DFT results

G₀W₀@r2SCAN (with r2SCAN's spin-orbit coupling added) run on MgAl₂Te₂S₂ in R3̄m finished: calculated G0W0+SOC direct band gap = 4.20 eV, calculated E_g,dir − E_g (G0W0+SOC) = 0.72 eV
r2SCAN meta-GGA run on Mg₇Ru₂O₉ in P3̄1m finished: cell volume per atom = 9.5 Å³/atom
r2SCAN meta-GGA run on LaAgAlTaO6 in P4/nmm finished: E_f = -2.94 eV atom⁻¹
r2SCAN+rVV10 run on diopside (CaMgSi₂O₆) in C2/c, (131̄) surface finished: E_surf = 1.40 J/m²
r2SCAN meta-GGA run on NiPb₂Bi₂ in P4bm, (100) surface, ISPIN = 1 finished: E_surf = 0.26 J/m²
r2SCAN meta-GGA run on Pt₇RhO₁₅F in P3₁, (011̄1) surface (remark: may be polar) finished: E_surf = 1.76 J/m²
HSE06 hybrid DFT run on Na₂CeO₃ in C2/c finished: calculated energy gap = 4.36 eV
r2SCAN meta-GGA run on NbPt₃ in I4/mmm finished: cell volume per atom = 15.6 Å³/atom; vs experimental value: NbPt3 (P21/m): volume = 15.35 Å³/atom (diffraction)
r2SCAN meta-GGA run on PrWN₃ in Pnma, (120) surface finished: E_surf = 1.17 J/m²
HSE06 hybrid DFT run on AuGaTe₂ in I4̄2d (remark: without spin-orbit coupling) finished: calculated energy gap = 0.24 eV
an estimate of Ce³⁺'s light (r2SCAN+U ΔSCF and a learned potential's force constants, scaled to measurement) run on Cs₂BaSrBr₆ in P2₁/c finished: est. Ce(III) 5d-to-4f transition energy in emission = 3.45 eV
r2SCAN+D3 run on Cs₂NaGaAs₂ in Ibam, (010) surface finished: IE (semilocal DFT) = 1.64 eV, depth of the conduction band minimum below the vacuum level in semilocal DFT = 0.04 eV
r2SCAN meta-GGA run on ThPdSn in F4̄3m finished: G = 45 GPa, elastic modulus (E) = 117 GPa
r2SCAN+rVV10 run on PbBiTe₄ in P3̄m1 finished: E_f = -0.25 eV atom⁻¹
r2SCAN meta-GGA run on Sc2Co3Ga in P-3m1 finished: E_f = -0.29 eV atom⁻¹
r2SCAN meta-GGA run on YBiO₄ in P2/c finished: magnetization M = 0.00 Bohr magnetons per atom